Simulation summary

Crystal	Symmetry	System	Theory	Remark	Result	experiment
ordered W0.6Mo0.4	Fmmm, #69	(010) facet, 4.5 Å film	optB88-vdW	-	electron work function 4.7 eV	-
ScZnAlO4	R3m, #160	(11-20) facet, 6.4 Å film	DFT (PBE)	-	IP 6.0 eV	-
ScCd3	P6_3/mmc, #194	(0001) facet, 9.6 Å film	DFT (PBEsol)	-	specific surface energy 1.0 J/m²	-
inverse Heusler Mn2RuSi	-	neutral ruthenium antisite on the silicon site, 32-atom cell	DFT (PBEsol)	doubtful	N(E) within ~0.4 eV of E_F 0.657 states/eV per atom; spin polarization near the Fermi level 45.99 %; total spin magnetic moment of the cell 15.76 μ_B; largest single-site spin moment (m_max) 2.540 μ_B	-
fluorite-type cobalt disilicide	-	(111) facet, 9.2 Å film	PET-OMat-S (machine-learned potential)	-	specific surface energy 1.3 J/m²	-
ordered Pb3C2Sn0.5Ge0.5	C2, #5	-	r2SCAN meta-GGA	doubtful: it includes the strain energy of another functional's geometry	E_f 1.1 eV atom⁻¹	-
ordered Ge1.5Si1.5N4	R3, #146	neutral nitrogen vacancy defect (next to 1 Ge and 2 Si), 28-atom cell	DFT (PBE)	-	total spin magnetic moment of the cell 0.999 μ_B; largest single-site spin moment (m_max) 0.186 μ_B	-
LaPd2Ge2	I4/mmm, #139	(100) facet, 8.7 Å film	r2SCAN meta-GGA	-	specific surface energy 1.3 J/m²	-
Fe3Co2	Fmmm	(010) surface, 3.9 Å film	DFT (PBEsol)	-	average nearest-neighbor distance ⟨d_NN⟩ 2.351 angstrom; separation of the film's two opposite outermost atomic planes 1.964 angstrom; minimum distance between any two atoms 2.311 angstrom	-
WMoCuAl5	P4/mmm	neutral W-on-Al antisite (next to 8 Al and 4 W), 32-atom cell	DFT-LDA	-	N(E) within ~0.4 eV of E_F 0.284 states/eV per atom	-
ordered MgGe0.5Si0.5N2	Pc, #7	neutral magnesium antisite on the germanium site, 32-atom cell	DFT (PBE)	-	total spin magnetic moment of the cell 2 μ_B; largest single-site spin moment (m_max) 0.248 μ_B	-
GeSb2Se4	R3m, #160	nanosheet, 2 layers	rev-vdW-DF2	-	average nearest-neighbor distance ⟨d_NN⟩ 2.780 angstrom; separation of the outermost nuclei along the surface normal 23.65 angstrom	-
As2SSe2	Cm, #8	nanosheet, 1 layer	MACE-MPA-0+D3(BJ) (machine-learned potential)	-	E_f -0.1 eV atom⁻¹	-
cesium chloride	-	(001)-oriented slab, about 11 Å thick	HSE06 hybrid DFT	-	theoretical band gap E_g 5.7 eV	-
TiTaCN	R3m	-	r2SCAN meta-GGA	-	a 3.082 angstrom; c-axis lattice parameter 15.17 angstrom	-
TiMo2	Fmmm, #69	(010) facet, 4.6 Å film	EAM (force field)	-	specific surface energy 1.9 J/m²	-
ScHO2	Cmc21	-	vdW-DF-cx	-	theoretical band gap E_g 4.5 eV	-
H2P2ZrO6	-	neutral hydrogen vacancy defect in a sheet, 33-atom cell, from the pure elements	MACE-MPA-0 (machine-learned potential)	-	formation energy E_f 1.8 eV	-
Nb2W3S5Se5	Cm, #8	nanosheet, 2 layers	r2SCAN meta-GGA	doubtful: it includes the strain energy of another functional's geometry	energy of cleavage 0.0 J/m²	-
ZnAl2P2I2	Fmm2, #42	-	PET-MAD-S 1.6+D3(BJ) (machine-learned potential)	-	bulk modulus 24 GPa	-
Mg3Zn4O7	Cm	N substituting for O (site 1 of 7), 7.14% N	DFT (PBEsol)	-	a 14.04 angstrom; b lattice parameter 3.224 angstrom; c-axis lattice parameter 7.940 angstrom; mean dopant-site bond length (CN = 4) 1.979 angstrom; relative change in volume per atom 0.489 %	-
yttrium niobate	P2_1, #4	(001) facet, 15.8 Å film	DFT (PBEsol)	doubtful	theoretical band gap E_g 2.4 eV	bulk YNbO4 (C2/c): band gap = 4.1 eV (powder, absorption edge and luminescence excitation)
RbLaS2	R-3m, #166	(11-20) facet, 8.5 Å film	rVV10	-	IP 4.5 eV	-
Si3GeSn2	Imm2, #44	-	r2SCAN+rVV10	-	N(E) within ~0.4 eV of E_F 0.095 states/eV per atom	-
ordered Hf0.25Zr0.75SnTe4	-	nanosheet	DFT-LDA	-	N(E) within ~0.4 eV of E_F 0.422 states/eV per atom; ΔE_mix vs. isostructural 2D ZrSnTe4 and 2D HfSnTe4 -0.071 meV/atom	-
ordered GaTe0.5S0.5	-	nanosheet	DFT (PBEsol)	-	average in-plane Young's modulus of the sheet 66.35 N/m	-
hexagonal lanthanum chloride	-	-	DFT (PBE)	-	volume 27 A^3/atom	-
HfSnSe2Te2	Pm, #6	nanosheet, 2 layers	rev-vdW-DF2	-	energy of cleavage 0.3 J/m²	-
Ti2GeO6	C222	-	DFT (PBEsol)	-	relative permittivity ε_r (electronic contribution, averaged over directions) 3.234; n_∞ (orientational average) 1.798	-
PtNiSi2	Pmn2_1, #31	(100) facet, 8.8 Å film	DFT (PBE)	-	N(E) within ~0.2 eV of E_F 0.447 states/eV per atom	-
Ta3Nb3C2N	P3, #143	-	r2SCAN meta-GGA	-	crystallographic density D_x 11.54 g/cm^3; average nearest-neighbor distance ⟨d_NN⟩ 2.170 angstrom; a 5.378 angstrom; c-axis lattice parameter 4.937 angstrom; mean interatomic distance between nitrogen and its 6 nearest neighbouring atoms 2.169 angstrom; mean interatomic distance between carbon and its 6 nearest neighbouring atoms 2.183 angstrom	-
BiSbSTe2	Cm, #8	-	LAK	doubtful: it includes the strain energy of another functional's geometry	E_f -0.2 eV atom⁻¹	-